First-principles data

Xe [Fm-3m] by TASK → computed VBM–CBM gap 10.01 eV [experiment: Xe (solid): band gap 9.3 eV (direct)]
Sc2In2P3F3 [C2] by evGW0@r2SCAN → computed VBM–CBM gap 1.42 eV
Hf9Ta2NbO3 [P-3m1], ε_[0001] = -2.25%, uniaxial by r²SCAN → computed VBM–CBM gap 0.00 eV
Ru3Ni [Imm2] by HSE → computed VBM–CBM gap 0.00 eV
RbAlP [C2/m], +0.8% uniaxial strain along [010] by GLLB-SC → computed VBM–CBM gap 1.62 eV
BaFeSeO6 [P312] by LDA (remark: doubtful: the gap is so narrow that the bands may be crossed or inverted) → computed VBM–CBM gap 0.07 eV
TiMoNiGa5 [Pmm2] by mBEEF → computed VBM–CBM gap 0.00 eV
Sr2NiWO6 [I4/m] by HSEsol → computed VBM–CBM gap 3.82 eV [experiment: band gap 3.17 eV (powder, diffuse reflectance)]
CaCu4Sb2 [P42/mnm] by HSE → computed VBM–CBM gap 0.00 eV
InGa2 [I4/mmm], cell parameters taken from InSn2 by r²SCAN → computed VBM–CBM gap 0.00 eV
SnS [Imm2], ε_[001] = -1%, uniaxial by BLYP → computed VBM–CBM gap 0.00 eV [experiment: unstrained SnS (orthorhombic, Pnma): band gap 1.07 eV (ceramic)]
21H-SiC [P3m1], (0001)-plane biaxial strain: -2% by HSE → computed VBM–CBM gap 2.38 eV [experiment: unstrained SiC (6H, P63mc): band gap 3.02 eV (298 K)]
Sn2PbS3 [I4/mmm] by HSE → computed VBM–CBM gap 0.19 eV
Ag2MgS2 [P21/c] by HSE → computed VBM–CBM gap 1.04 eV
ReAu3Cu [C2/c], (100)-plane biaxial strain: -1% by HSE → computed VBM–CBM gap 0.00 eV
Sb4N6Se [Pnnm] by TPSSh → computed VBM–CBM gap 0.92 eV
UNi2In [Fm-3m], (001)-plane biaxial strain: +2.4% by HSE → computed VBM–CBM gap 0.00 eV [experiment: unstrained UNi2In (MnCu2Al type, Fm-3m): band gap 0 eV (a metal, no gap)]
Ir2SnPb7 [Cm] by GGA-PBEsol → computed VBM–CBM gap 0.00 eV
MgGeO3 [R32] by HSE → computed VBM–CBM gap 5.04 eV [experiment: MgGeO3 (Pbca): optical gap 5.68 eV (polycrystal, 295 K, diffuse reflectance)]
ordered Cs0.5Rb1.5MgSn [Pm] by HSE → computed VBM–CBM gap 0.60 eV
C9H8BrNO2 [P-1], at 8 GPa by GGA-PBEsol → computed VBM–CBM gap 1.33 eV
RbNiF6 [R-3m], cell parameters taken from RbPdF6 by r²SCAN → computed VBM–CBM gap 0.00 eV
Cu2HgPbS2Te2 [Fmm2], cell parameters taken from Cu2HgGeS2Te2 by SG4 → computed VBM–CBM gap 0.00 eV
ordered ZrTa1.5Nb0.5N [P4mm], (001)-plane biaxial strain: +0.8% by HSE → computed VBM–CBM gap 0.00 eV
Cu4CoSi2S7 [C2] by HSE (remark: not the ground state) → computed VBM–CBM gap 1.92 eV
beta-GaS [P63/mmc], at a pressure of 2 GPa by DD-PBE0 → computed VBM–CBM gap 2.29 eV [experiment: GaS (hexagonal, P63/mmc) at ambient pressure: band gap 2.59 eV (indirect)]
TaGeNi12Ga2 [I4/mmm] by r²SCAN → computed VBM–CBM gap 0.00 eV
Ta2CrFe [Fm-3m] by v2-sregTM → computed VBM–CBM gap 0.00 eV
CrPt3 [I4/mmm], cell parameters taken from CrAu3 by r²SCAN → computed VBM–CBM gap 0.00 eV
ordered P4Se0.5S2.5 [C2/m] by HSE06+D3(BJ) → computed VBM–CBM gap 0.00 eV
CsK2Ag3C6 [C2/m] by r²SCAN → computed VBM–CBM gap 2.71 eV
Bi3NbO7 [C2221], (010)-plane biaxial strain: +1.6% by DD-RSH-CAM → computed VBM–CBM gap 3.37 eV